Relaxed structures from a DFT study of interstitial Ru in CdS (F-43m)

They can include metastable forms and reference structures, such as a clean host or a free molecule. Learned potentials proposed many of the starting structures, and made any amorphous part.

A periodic cell (Cd27RuS27, charge +4), relaxed in HSE06:
55
Lattice="-8.8163 0 8.8163 0 8.8163 8.8163 -8.8163 8.8163 0" pbc="T T T"
Cd -0.169 0.176 0.158
Cd -2.769 2.763 0.173
Cd -5.877 5.875 0.315
Cd -2.76 0.191 2.761
Cd -0.193 2.759 2.755
Cd -5.885 2.987 2.983
Cd -8.774 5.885 2.971
Cd -2.981 5.887 2.977
Cd -5.872 8.779 2.964
S -4.414 4.414 4.416
S -7.338 7.343 4.409
S -10.286 10.281 4.468
Cd -5.883 0.317 5.887
Cd -8.775 2.987 5.866
Cd -2.984 2.984 5.888
Cd -11.44 5.873 5.88
Cd -5.877 5.89 5.876
Cd -0.327 5.881 5.889
Cd -8.781 8.776 5.886
Cd -2.972 8.78 5.866
Cd -5.87 11.417 5.885
S -7.337 4.413 7.339
S -4.411 7.341 7.343
S -10.255 7.375 7.394
S -7.386 10.239 7.395
S -13.187 10.312 7.395
S -10.318 13.179 7.396
Cd -5.874 2.992 8.783
Cd -8.768 5.883 8.782
Cd -2.983 5.882 8.786
Cd -11.729 8.845 8.83
Cd -5.886 8.765 8.791
Cd -8.835 11.735 8.833
S -10.292 4.454 10.281
S -13.178 7.381 10.303
S -7.386 7.371 10.277
S -16.118 10.283 10.287
S -10.285 10.284 10.285
S -4.462 10.281 10.286
S -13.186 13.184 10.27
S -7.386 13.179 10.311
S -10.285 16.122 10.286
Cd -5.868 5.88 11.471
Cd -8.838 8.848 11.73
Cd -11.732 11.741 11.736
S -10.308 7.38 13.179
S -13.181 10.246 13.177
S -7.387 10.309 13.185
S -10.253 13.185 13.18
S -15.983 13.383 13.423
S -13.412 15.969 13.428
Ru -14.727 14.698 14.728
S -13.408 13.384 15.978
S -16.017 16.003 16.02
S -10.289 10.286 16.105

A periodic cell (Cd27RuS27), relaxed in HSE06:
55
Lattice="-8.8163 0 8.8163 0 8.8163 8.8163 -8.8163 8.8163 0" pbc="T T T"
Cd -2.823 0.417 2.825
Cd -6.008 8.403 2.811
Cd -5.926 3.038 2.895
S -4.408 4.412 4.412
S -7.504 7.133 4.424
S -10.134 10.491 4.428
Cd -11.89 6.382 5.745
Cd -5.728 11.223 5.726
Cd -8.816 8.82 5.812
Cd -2.895 3.035 5.926
Cd -5.926 5.809 5.929
Cd -5.997 0.414 5.997
Cd -2.806 8.403 6.009
S -10.287 7.415 7.346
S -7.333 10.215 7.34
S -7.41 4.342 7.412
S -10.219 13.281 7.416
S -4.418 7.133 7.507
S -13.208 10.488 7.5
Cd -8.82 0.012 8.818
Cd -8.814 5.925 8.819
Cd -11.823 8.818 8.818
Cd -5.807 8.819 8.819
Cd -8.815 11.71 8.819
Cd -14.697 11.885 9.061
Cd -11.749 14.567 9.07
S -13.211 7.132 10.131
S -4.425 10.493 10.138
S -10.219 4.342 10.225
S -7.415 13.286 10.224
S -7.338 7.415 10.295
S -16.112 10.181 10.338
S -10.293 10.213 10.299
S -10.338 16.263 10.337
S -13.216 13.217 10.698
Cd -11.706 5.808 11.708
Cd -8.815 8.817 11.826
Cd -17.388 11.885 11.755
Cd -9.072 14.573 11.751
Cd -5.741 6.376 11.894
Cd -11.905 11.226 11.903
S -10.125 7.13 13.215
S -13.221 9.524 13.225
S -7.498 10.492 13.211
S -15.752 13.218 13.235
Ru -13.223 13.211 13.229
S -10.698 13.222 13.22
S -13.226 16.862 13.226
Cd -9.064 11.887 14.696
Cd -17.379 14.566 14.704
S -13.232 13.223 15.753
S -10.338 10.186 16.116
S -16.116 16.262 16.118
Cd -11.757 11.89 17.389
Cd -14.702 14.57 17.382

A periodic cell (Cd27RuS27, charge +3, net moment 1 μB), relaxed in HSE06 with forces of up to 0.12 eV/Å left:
55
Lattice="-8.8163 0 8.8163 0 8.8163 8.8163 -8.8163 8.8163 0" pbc="T T T"
Cd -0.115 0.144 0.104
Cd -2.906 2.93 0.074
Cd -5.908 5.939 0.342
Cd -2.669 0.272 2.668
Cd -0.089 2.929 2.897
Cd -5.869 2.965 2.994
Cd -8.78 5.894 2.986
S -4.402 4.437 4.398
S -7.322 7.371 4.395
S -10.278 10.296 4.446
Cd -5.925 0.171 5.912
Cd -8.79 2.985 5.881
Cd -3.004 2.964 5.867
Cd -11.529 5.884 5.916
Cd -5.873 5.905 5.867
Cd -0.362 5.93 5.892
Cd -8.778 8.798 5.869
Cd -5.873 11.478 5.857
S -7.338 4.436 7.332
S -4.398 7.369 7.319
S -10.247 7.396 7.373
S -13.231 10.303 7.361
S -7.372 10.271 7.375
S -10.342 13.181 7.378
Cd -5.889 2.986 8.785
Cd -8.791 5.893 8.787
Cd -2.993 5.893 8.781
Cd -5.868 8.796 8.778
Cd -11.729 8.875 8.799
Cd -8.832 11.761 8.828
S -7.373 7.394 10.247
S -10.287 4.449 10.28
S -13.177 7.425 10.312
S -16.165 10.326 10.297
S -10.29 10.313 10.283
S -4.444 10.296 10.278
S -13.22 13.224 10.261
S -7.377 13.184 10.335
S -10.268 16.124 10.268
Cd -5.921 5.885 11.537
Cd -8.807 8.875 11.718
Cd -11.732 11.807 11.726
Cd -11.771 5.903 11.758
Cd -14.698 8.848 11.758
S -10.322 7.426 13.165
S -13.18 10.292 13.174
S -7.367 10.306 13.219
S -10.261 13.223 13.211
S -16.154 13.325 13.282
S -13.667 15.691 13.672
Cd -11.767 8.846 14.69
Ru -14.976 14.372 14.977
S -13.276 13.323 16.143
S -16.124 16.016 16.103
S -10.302 10.326 16.155

A periodic cell (Cd27RuS27, charge +3, net moment 3 μB), relaxed in HSE06 with forces of up to 0.17 eV/Å left:
55
Lattice="-8.8163 0 8.8163 0 8.8163 8.8163 -8.8163 8.8163 0" pbc="T T T"
Cd -0.098 0.13 0.084
Cd -2.911 2.957 0.052
Cd -5.875 5.895 0.319
Cd -2.679 0.31 2.674
Cd -0.077 2.947 2.887
Cd -5.888 2.961 2.996
Cd -8.788 5.904 2.972
Cd -2.978 5.899 2.962
Cd -5.902 8.85 2.957
S -4.416 4.418 4.414
S -7.333 7.361 4.406
S -10.266 10.32 4.45
Cd -5.911 0.168 5.907
Cd -8.784 2.952 5.888
Cd -3.002 2.961 5.885
Cd -11.482 5.834 5.914
Cd -5.88 5.898 5.875
Cd -0.35 5.901 5.869
Cd -8.781 8.804 5.872
Cd -2.971 8.851 5.894
Cd -5.872 11.538 5.871
S -7.336 4.411 7.337
S -4.409 7.359 7.334
S -10.245 7.376 7.372
S -13.221 10.27 7.367
S -7.366 10.274 7.369
S -10.338 13.183 7.387
Cd -5.891 2.954 8.786
Cd -8.785 5.877 8.787
Cd -2.981 5.901 8.792
Cd -11.729 8.835 8.819
Cd -5.875 8.8 8.783
Cd -8.828 11.751 8.825
S -13.201 13.189 10.25
S -10.301 4.463 10.285
S -13.198 7.415 10.328
S -7.369 7.373 10.256
S -16.176 10.328 10.307
S -10.283 10.289 10.277
S -4.451 10.323 10.262
S -7.383 13.184 10.331
S -10.289 16.148 10.288
Cd -5.909 5.843 11.501
Cd -8.827 8.84 11.723
Cd -11.732 11.767 11.732
S -10.343 7.42 13.185
S -13.2 10.294 13.191
S -7.367 10.268 13.217
S -10.238 13.186 13.194
S -16.133 13.315 13.308
S -13.536 15.759 13.557
Ru -14.949 14.616 14.902
S -13.319 13.338 16.099
S -10.318 10.332 16.165
S -16.205 16.109 16.197

A periodic cell (Cd27RuS27, charge +4), relaxed in DD-RSH-CAM:
55
Lattice="-8.8163 0 8.8163 0 8.8163 8.8163 -8.8163 8.8163 0" pbc="T T T"
Cd -0.161 0.159 0.156
Cd -2.764 2.76 0.173
Cd -5.885 5.889 0.332
Cd -2.766 0.171 2.769
Cd -0.182 2.753 2.761
Cd -5.882 2.974 2.973
Cd -8.784 5.867 2.975
Cd -2.98 5.871 2.982
Cd -5.877 8.777 2.983
S -4.413 4.395 4.419
S -7.341 7.324 4.415
S -10.281 10.272 4.463
Cd -5.881 0.355 5.882
Cd -8.787 2.976 5.87
Cd -2.972 2.974 5.89
Cd -11.437 5.889 5.876
Cd -5.878 5.87 5.88
Cd -0.331 5.89 5.885
Cd -8.773 8.772 5.885
Cd -2.985 8.778 5.873
Cd -5.882 11.455 5.879
S -7.34 4.394 7.342
S -4.411 7.325 7.343
S -10.25 7.378 7.397
S -7.38 10.248 7.386
S -13.176 10.308 7.403
S -10.309 13.177 7.391
Cd -5.873 2.975 8.79
Cd -8.774 5.869 8.778
Cd -2.975 5.867 8.787
Cd -11.727 8.832 8.845
Cd -5.878 8.774 8.775
Cd -8.831 11.73 8.832
S -10.287 4.447 10.287
S -13.178 7.382 10.324
S -7.392 7.381 10.253
S -16.117 10.272 10.291
S -10.287 10.287 10.287
S -4.455 10.275 10.283
S -13.189 13.18 10.269
S -7.386 13.175 10.313
S -10.283 16.111 10.287
Cd -5.876 5.89 11.442
Cd -8.845 8.835 11.724
Cd -11.741 11.733 11.74
S -10.321 7.385 13.178
S -13.192 10.254 13.191
S -7.398 10.308 13.175
S -10.266 13.179 13.189
S -15.967 13.433 13.434
S -13.397 16.003 13.403
Ru -14.705 14.756 14.71
S -13.429 13.431 15.97
S -16.008 16.012 16.013
S -10.291 10.275 16.113

A periodic cell (Cd27RuS27, charge +2, net moment 4 μB), relaxed in DD-RSH-CAM with forces of up to 0.13 eV/Å left:
55
Lattice="-8.8163 0 8.8163 0 8.8163 8.8163 -8.8163 8.8163 0" pbc="T T T"
Cd -2.936 2.915 0.038
Cd -0.105 0.093 0.087
Cd -5.853 5.877 0.209
Cd -2.925 0.04 2.919
Cd -0.086 2.882 2.888
Cd -8.798 5.892 2.947
Cd -5.889 8.808 2.946
Cd -5.873 2.956 2.954
Cd -2.955 5.867 2.954
S -4.408 4.402 4.415
S -7.338 7.34 4.408
S -10.294 10.269 4.429
Cd -5.845 0.218 5.868
Cd -8.802 2.953 5.889
Cd -2.949 2.959 5.876
Cd -11.558 5.878 5.873
Cd -5.878 5.879 5.878
Cd -0.231 5.891 5.881
Cd -8.795 8.802 5.868
Cd -2.951 8.807 5.887
Cd -5.847 11.547 5.878
S -7.338 4.398 7.346
S -4.405 7.336 7.343
S -10.242 7.356 7.372
S -13.186 10.311 7.388
S -7.353 10.253 7.364
S -10.3 13.194 7.38
Cd -5.888 2.953 8.812
Cd -8.795 5.858 8.807
Cd -2.95 5.89 8.806
Cd -11.723 8.822 8.819
Cd -5.865 8.797 8.805
Cd -8.809 11.74 8.822
S -10.299 4.41 10.278
S -13.185 7.376 10.314
S -7.359 7.351 10.266
S -16.165 10.289 10.297
S -10.269 10.278 10.28
S -4.425 10.277 10.291
S -13.187 13.188 10.262
S -7.362 13.2 10.303
S -10.303 16.154 10.306
Cd -5.84 5.888 11.563
Cd -8.811 8.828 11.735
Cd -11.725 11.748 11.742
S -10.31 7.376 13.19
S -13.187 10.251 13.187
S -7.368 10.302 13.204
S -16.12 13.233 13.246
S -10.248 13.196 13.199
S -13.273 16.092 13.3
Ru -14.864 14.695 14.724
S -13.269 13.282 16.097
S -10.308 10.301 16.157
S -16.126 16.16 16.16

A periodic cell (Cd27RuS27, net moment 2 μB), relaxed in DD-RSH-CAM with forces of up to 0.13 eV/Å left:
55
Lattice="-8.8163 0 8.8163 0 8.8163 8.8163 -8.8163 8.8163 0" pbc="T T T"
Cd -5.877 5.907 0.064
Cd -0.134 2.826 2.795
Cd -2.934 0.03 2.924
Cd -5.865 2.96 2.943
Cd -8.815 5.897 2.935
Cd -5.879 8.812 2.933
S -4.392 4.414 4.415
S -7.34 7.346 4.41
S -10.295 10.274 4.425
Cd -5.935 11.564 5.846
Cd -5.843 0.09 5.9
Cd -8.799 2.968 5.89
Cd -2.933 2.955 5.889
Cd -11.669 5.935 5.886
Cd -5.87 5.887 5.88
Cd -0.093 5.866 5.914
Cd -8.816 8.808 5.874
Cd -2.931 8.809 5.895
S -7.331 4.419 7.367
S -4.401 7.341 7.359
S -10.243 7.38 7.393
S -7.367 10.217 7.397
S -13.187 10.32 7.393
S -10.31 13.212 7.4
Cd -8.787 5.899 8.846
Cd -5.86 8.798 8.844
Cd -14.676 11.787 8.841
Cd -8.793 11.767 8.825
Cd -11.759 14.706 8.842
Cd -11.723 8.848 8.855
S -10.328 4.418 10.237
S -13.196 7.37 10.312
S -7.324 7.357 10.317
S -16.151 10.262 10.258
S -10.257 10.304 10.326
S -4.403 10.306 10.275
S -13.196 13.23 10.31
S -7.342 13.232 10.303
S -10.276 16.181 10.284
Cd -11.742 5.89 11.763
Cd -8.794 8.826 11.788
Cd -11.743 11.773 11.79
Cd -14.648 14.717 11.758
S -16.353 13.208 13.003
S -10.288 7.359 13.239
S -13.198 10.239 13.215
S -7.331 10.314 13.236
S -10.262 13.241 13.234
S -13.181 16.225 13.267
Ru -15.018 14.176 14.564
S -10.286 10.301 16.157
S -13.185 13.359 16.173
S -16.102 16.207 16.162
Cd -8.818 8.824 17.607
Cd -11.79 11.775 17.587

A periodic cell (Cd27RuS27, charge -1, net moment 1 μB), relaxed in DD-RSH-CAM:
55
Lattice="-8.8163 0 8.8163 0 8.8163 8.8163 -8.8163 8.8163 0" pbc="T T T"
Cd -2.906 0.109 2.908
Cd -5.871 2.995 2.908
Cd -5.875 8.722 2.867
S -4.379 4.419 4.399
S -7.349 7.304 4.388
S -10.244 10.296 4.433
Cd -5.94 11.41 5.835
Cd -5.854 0.077 5.872
Cd -8.793 2.982 5.867
Cd -5.858 5.88 5.877
Cd -8.874 8.712 5.869
Cd -11.715 11.795 5.883
S -10.311 7.272 7.338
S -7.328 4.421 7.364
S -4.378 7.325 7.355
S -7.412 10.109 7.387
S -13.172 10.321 7.369
S -10.246 13.217 7.383
Cd -8.866 0.117 8.836
Cd -11.734 2.962 8.797
Cd -11.745 8.782 8.811
Cd -5.846 8.775 8.85
Cd -8.801 11.699 8.812
Cd -14.662 11.783 8.828
Cd -11.711 14.695 8.819
Cd -8.8 5.905 8.862
S -13.222 7.284 10.242
S -10.263 4.382 10.283
S -7.289 7.332 10.31
S -10.274 10.24 10.3
S -16.124 10.292 10.293
S -4.406 10.326 10.254
S -13.155 13.213 10.277
S -7.374 13.226 10.257
S -10.281 16.21 10.281
Cd -11.703 5.897 11.735
Cd -17.61 11.727 11.747
Cd -8.833 14.693 11.716
Cd -8.785 8.787 11.777
Cd -11.766 11.717 11.781
Cd -14.555 14.711 11.79
S -16.369 13.454 13
S -10.244 7.319 13.248
S -13.185 10.119 13.151
S -7.337 10.331 13.198
S -10.272 13.213 13.185
S -13.165 16.322 13.209
Ru -14.658 13.968 14.564
Cd -11.811 14.66 14.615
Cd -11.71 8.763 14.678
Cd -17.54 14.714 14.801
S -10.303 10.322 16.117
S -16.181 16.343 16.2
S -13.141 13.308 16.27
Cd -14.776 14.702 17.537

A periodic cell (Cd27RuS27, charge +2, net moment 2 μB), relaxed in DD-RSH-CAM with forces of up to 0.13 eV/Å left:
55
Lattice="-8.8163 0 8.8163 0 8.8163 8.8163 -8.8163 8.8163 0" pbc="T T T"
Cd -2.936 2.914 0.042
Cd -0.072 0.061 0.069
Cd -5.872 5.898 0.202
Cd -2.851 0.121 2.845
Cd -0.055 2.904 2.92
Cd -5.886 2.977 2.965
Cd -8.813 5.891 2.978
Cd -2.962 5.881 2.958
Cd -5.892 8.81 2.962
S -4.423 4.421 4.423
S -7.355 7.348 4.424
S -10.299 10.286 4.45
Cd -5.886 0.245 5.882
Cd -8.831 2.956 5.905
Cd -2.966 2.979 5.884
Cd -11.584 5.871 5.908
Cd -5.9 5.884 5.893
Cd -0.209 5.911 5.871
Cd -8.818 8.8 5.89
Cd -2.969 8.816 5.886
Cd -5.885 11.562 5.878
S -4.427 7.35 7.349
S -7.364 4.406 7.359
S -10.28 7.365 7.39
S -13.203 10.323 7.389
S -7.386 10.265 7.378
S -10.309 13.223 7.372
Cd -5.909 2.957 8.82
Cd -8.831 5.861 8.822
Cd -2.979 5.894 8.803
Cd -5.894 8.806 8.807
Cd -11.743 8.85 8.839
Cd -8.82 11.781 8.819
S -10.307 4.403 10.304
S -13.197 7.385 10.318
S -7.395 7.37 10.268
S -16.17 10.282 10.306
S -10.286 10.313 10.282
S -4.453 10.287 10.295
S -13.219 13.205 10.271
S -7.377 13.22 10.315
S -10.303 16.139 10.3
Cd -5.904 5.884 11.566
Cd -8.841 8.854 11.736
Cd -11.753 11.762 11.744
S -10.32 7.39 13.192
S -13.204 10.266 13.197
S -7.393 10.325 13.203
S -10.281 13.203 13.218
S -16.125 13.259 13.279
S -13.344 16.064 13.345
Ru -14.765 14.736 14.72
S -13.3 13.255 16.126
S -16.118 16.152 16.128
S -10.311 10.281 16.171

A periodic cell (Cd27RuS27, charge +2, net moment 4 μB), relaxed in DD-RSH-CAM:
55
Lattice="-8.8163 0 8.8163 0 8.8163 8.8163 -8.8163 8.8163 0" pbc="T T T"
Cd -2.933 2.914 0.044
Cd -0.083 0.071 0.074
Cd -5.88 5.891 0.238
Cd -2.882 0.091 2.874
Cd -0.057 2.906 2.913
Cd -5.884 2.965 2.97
Cd -8.823 5.896 2.974
Cd -2.958 5.878 2.963
Cd -5.9 8.815 2.966
S -4.421 4.418 4.421
S -7.357 7.347 4.423
S -10.298 10.288 4.438
Cd -5.881 0.217 5.881
Cd -8.825 2.957 5.903
Cd -2.966 2.97 5.881
Cd -11.585 5.886 5.888
Cd -5.896 5.885 5.891
Cd -0.213 5.894 5.879
Cd -8.82 8.804 5.885
Cd -2.969 8.814 5.892
Cd -5.894 11.576 5.881
S -7.362 4.41 7.358
S -4.425 7.348 7.352
S -10.281 7.368 7.386
S -13.208 10.316 7.385
S -7.385 10.264 7.378
S -10.319 13.211 7.378
Cd -5.909 2.954 8.815
Cd -8.83 5.865 8.816
Cd -2.971 5.898 8.809
Cd -11.748 8.847 8.834
Cd -5.889 8.809 8.808
Cd -8.83 11.766 8.826
S -10.308 4.408 10.298
S -13.198 7.388 10.327
S -7.399 7.374 10.264
S -16.171 10.285 10.304
S -10.291 10.305 10.287
S -4.444 10.289 10.293
S -13.214 13.197 10.264
S -7.386 13.206 10.329
S -10.304 16.152 10.302
Cd -5.895 5.885 11.543
Cd -8.84 8.851 11.743
Cd -11.756 11.758 11.752
S -10.316 7.386 13.202
S -13.211 10.27 13.208
S -7.39 10.313 13.213
S -10.28 13.199 13.218
S -13.272 16.126 13.248
S -16.137 13.264 13.264
Ru -14.73 14.759 14.704
S -13.294 13.272 16.139
S -10.314 10.29 16.168
S -16.144 16.137 16.168

A periodic cell (Cd27RuS27, charge +4, net moment 2 μB), relaxed in DD-RSH-CAM:
55
Lattice="-8.8163 0 8.8163 0 8.8163 8.8163 -8.8163 8.8163 0" pbc="T T T"
Cd -2.847 2.892 0.116
Cd -0.2 0.232 0.219
Cd -5.882 5.899 0.422
Cd -2.714 0.234 2.723
Cd -0.113 2.852 2.825
Cd -5.871 2.948 3.001
Cd -8.786 5.868 2.999
Cd -2.954 5.876 2.995
Cd -5.873 8.801 3.003
S -4.405 4.402 4.421
S -7.34 7.338 4.423
S -10.259 10.296 4.454
Cd -5.88 0.238 5.854
Cd -8.793 2.957 5.872
Cd -2.98 2.958 5.887
Cd -11.458 5.909 5.851
Cd -5.875 5.874 5.878
Cd -0.332 5.883 5.865
Cd -8.776 8.788 5.887
Cd -2.962 8.811 5.884
Cd -5.899 11.466 5.852
S -7.351 4.401 7.325
S -4.405 7.345 7.325
S -10.277 7.392 7.375
S -13.203 10.267 7.362
S -7.382 10.281 7.377
S -10.307 13.176 7.378
Cd -5.883 2.955 8.747
Cd -8.801 5.873 8.754
Cd -2.969 5.885 8.762
Cd -11.739 8.847 8.841
Cd -5.857 8.81 8.755
Cd -8.834 11.748 8.843
S -7.411 7.418 10.189
S -13.194 13.177 10.21
S -10.27 4.464 10.301
S -16.108 10.3 10.314
S -10.295 10.299 10.281
S -4.444 10.293 10.279
S -10.276 16.108 10.29
S -13.16 7.406 10.359
S -7.388 13.159 10.354
Cd -5.914 5.888 11.345
Cd -8.835 8.846 11.705
Cd -11.755 11.763 11.712
S -10.303 7.409 13.186
S -13.178 10.284 13.196
S -7.39 10.277 13.195
S -10.279 13.175 13.195
S -16.015 13.429 13.308
S -13.523 15.828 13.417
Ru -14.685 14.505 14.812
S -15.954 15.887 16.016
S -10.302 10.305 16.147
S -13.286 13.329 16.175

A periodic cell (Cd27RuS27, charge +4), relaxed in DD-RSH-CAM with forces of up to 0.13 eV/Å left:
55
Lattice="-8.8163 0 8.8163 0 8.8163 8.8163 -8.8163 8.8163 0" pbc="T T T"
Cd -2.802 2.817 0.148
Cd -0.179 0.197 0.18
Cd -5.876 5.871 0.334
Cd -2.752 0.205 2.747
Cd -0.168 2.799 2.773
Cd -5.882 2.975 2.99
Cd -8.774 5.885 2.978
Cd -2.973 5.885 2.983
Cd -5.87 8.777 2.969
S -4.409 4.409 4.419
S -7.34 7.347 4.417
S -10.274 10.291 4.454
Cd -5.885 0.293 5.884
Cd -8.779 2.974 5.864
Cd -2.982 2.973 5.89
Cd -11.436 5.873 5.876
Cd -5.875 5.884 5.877
Cd -0.327 5.873 5.887
Cd -8.785 8.778 5.891
Cd -2.96 8.786 5.87
Cd -5.879 11.402 5.878
S -7.343 4.409 7.333
S -4.409 7.348 7.336
S -10.26 7.375 7.396
S -7.389 10.238 7.405
S -13.193 10.305 7.39
S -10.325 13.181 7.399
Cd -5.879 2.984 8.774
Cd -8.772 5.88 8.78
Cd -2.983 5.891 8.782
Cd -11.735 8.843 8.836
Cd -5.878 8.77 8.792
Cd -8.835 11.746 8.838
S -10.291 4.459 10.282
S -13.175 7.379 10.312
S -7.387 7.374 10.268
S -16.12 10.295 10.3
S -10.29 10.289 10.282
S -4.454 10.295 10.277
S -13.19 13.188 10.255
S -7.386 13.176 10.324
S -10.282 16.125 10.287
Cd -5.88 5.872 11.455
Cd -8.841 8.847 11.718
Cd -11.74 11.752 11.724
S -10.303 7.382 13.18
S -13.174 10.244 13.174
S -7.386 10.299 13.185
S -10.253 13.183 13.177
S -15.983 13.374 13.425
S -13.416 15.95 13.428
Ru -14.711 14.671 14.721
S -13.406 13.369 15.985
S -15.997 15.966 16.006
S -10.298 10.3 16.126

A periodic cell (Cd27RuS27), relaxed in DD-RSH-CAM:
55
Lattice="-8.8163 0 8.8163 0 8.8163 8.8163 -8.8163 8.8163 0" pbc="T T T"
Cd -2.823 0.419 2.824
Cd -6.009 8.399 2.81
Cd -5.926 3.037 2.895
S -4.408 4.413 4.412
S -7.506 7.132 4.426
S -10.132 10.493 4.429
Cd -11.892 6.375 5.743
Cd -5.724 11.231 5.722
Cd -8.816 8.82 5.814
Cd -2.895 3.034 5.926
Cd -5.926 5.808 5.929
Cd -5.998 0.415 5.997
Cd -2.805 8.4 6.01
S -10.287 7.413 7.345
S -7.332 10.218 7.338
S -7.411 4.341 7.413
S -10.219 13.282 7.416
S -4.42 7.132 7.509
S -13.208 10.49 7.503
Cd -8.82 0.011 8.818
Cd -8.814 5.926 8.819
Cd -11.821 8.818 8.818
Cd -5.809 8.819 8.819
Cd -8.815 11.708 8.819
Cd -14.696 11.888 9.061
Cd -11.751 14.565 9.069
S -13.21 7.131 10.129
S -4.425 10.496 10.136
S -10.218 4.341 10.224
S -7.415 13.287 10.224
S -7.338 7.413 10.295
S -16.111 10.183 10.338
S -10.294 10.216 10.301
S -10.339 16.26 10.338
S -13.215 13.216 10.696
Cd -11.705 5.806 11.708
Cd -8.815 8.817 11.824
Cd -17.388 11.888 11.756
Cd -9.07 14.57 11.753
Cd -5.739 6.369 11.896
Cd -11.909 11.234 11.907
S -10.123 7.128 13.214
S -13.221 9.522 13.225
S -7.5 10.494 13.21
S -15.754 13.217 13.236
Ru -13.224 13.214 13.228
S -10.696 13.221 13.219
S -13.226 16.864 13.226
Cd -9.063 11.89 14.695
Cd -17.381 14.563 14.702
S -13.233 13.222 15.755
S -10.339 10.188 16.116
S -16.115 16.259 16.117
Cd -11.758 11.894 17.389
Cd -14.7 14.567 17.383

A periodic cell (Cd27RuS27, charge +3, net moment 1 μB), relaxed in DD-RSH-CAM with forces of up to 0.12 eV/Å left:
55
Lattice="-8.8163 0 8.8163 0 8.8163 8.8163 -8.8163 8.8163 0" pbc="T T T"
Cd -0.12 0.144 0.111
Cd -2.891 2.918 0.073
Cd -5.891 5.912 0.341
Cd -2.703 0.238 2.703
Cd -0.085 2.916 2.885
Cd -2.964 5.899 2.95
Cd -5.878 2.957 2.999
Cd -8.79 5.889 2.995
S -4.409 4.429 4.405
S -7.332 7.369 4.404
S -10.281 10.299 4.45
Cd -5.931 0.183 5.92
Cd -8.791 2.978 5.886
Cd -3.01 2.956 5.877
Cd -11.515 5.865 5.937
Cd -5.874 5.902 5.87
Cd -0.365 5.91 5.877
Cd -8.786 8.798 5.879
Cd -5.886 11.511 5.872
S -7.342 4.432 7.338
S -4.407 7.369 7.328
S -10.254 7.397 7.389
S -13.233 10.293 7.374
S -7.38 10.276 7.381
S -10.358 13.18 7.385
Cd -5.894 2.979 8.788
Cd -8.798 5.888 8.796
Cd -3.003 5.89 8.79
Cd -5.879 8.798 8.785
Cd -11.732 8.872 8.818
Cd -8.828 11.777 8.822
S -10.292 4.447 10.288
S -13.18 7.427 10.322
S -7.39 7.398 10.253
S -16.158 10.312 10.297
S -10.285 10.319 10.277
S -4.447 10.298 10.279
S -13.223 13.21 10.266
S -7.384 13.181 10.348
S -10.27 16.119 10.268
Cd -5.94 5.871 11.52
Cd -8.827 8.872 11.723
Cd -11.729 11.793 11.722
Cd -14.697 8.842 11.775
S -10.336 7.43 13.167
S -13.189 10.309 13.181
S -7.379 10.295 13.222
S -10.266 13.208 13.215
S -16.176 13.336 13.293
S -13.525 15.824 13.53
Cd -11.785 8.844 14.69
Ru -14.833 14.496 14.835
S -10.3 10.312 16.15
S -16.101 15.966 16.081
S -13.284 13.326 16.169

A periodic cell (Cd27RuS27, charge +3, net moment 3 μB), relaxed in DD-RSH-CAM:
55
Lattice="-8.8163 0 8.8163 0 8.8163 8.8163 -8.8163 8.8163 0" pbc="T T T"
Cd -0.094 0.122 0.08
Cd -2.907 2.948 0.05
Cd -5.875 5.894 0.324
Cd -2.686 0.297 2.68
Cd -0.08 2.934 2.877
Cd -5.892 2.965 2.994
Cd -8.794 5.9 2.977
Cd -2.978 5.902 2.964
Cd -5.901 8.845 2.957
S -4.416 4.42 4.414
S -7.335 7.359 4.407
S -10.273 10.32 4.456
Cd -5.914 0.2 5.912
Cd -8.789 2.956 5.887
Cd -3.001 2.965 5.89
Cd -11.489 5.831 5.922
Cd -5.88 5.896 5.876
Cd -0.354 5.901 5.873
Cd -8.786 8.801 5.873
Cd -2.97 8.846 5.892
Cd -5.872 11.514 5.874
S -7.337 4.412 7.338
S -4.41 7.358 7.335
S -10.249 7.379 7.377
S -13.215 10.279 7.377
S -7.374 10.268 7.377
S -10.34 13.185 7.393
Cd -5.89 2.959 8.791
Cd -8.787 5.879 8.79
Cd -2.986 5.898 8.797
Cd -11.726 8.837 8.822
Cd -5.877 8.797 8.788
Cd -8.829 11.753 8.827
S -10.305 4.466 10.287
S -13.195 7.419 10.325
S -7.373 7.375 10.262
S -16.167 10.321 10.301
S -10.281 10.291 10.276
S -4.457 10.324 10.266
S -13.202 13.19 10.26
S -7.39 13.187 10.332
S -10.288 16.139 10.285
Cd -5.915 5.841 11.51
Cd -8.829 8.842 11.722
Cd -11.728 11.763 11.729
S -10.338 7.422 13.183
S -13.193 10.29 13.184
S -7.376 10.277 13.212
S -10.247 13.187 13.195
S -16.144 13.298 13.307
S -13.504 15.809 13.53
Ru -14.914 14.629 14.855
S -13.321 13.328 16.106
S -10.313 10.326 16.157
S -16.192 16.107 16.187
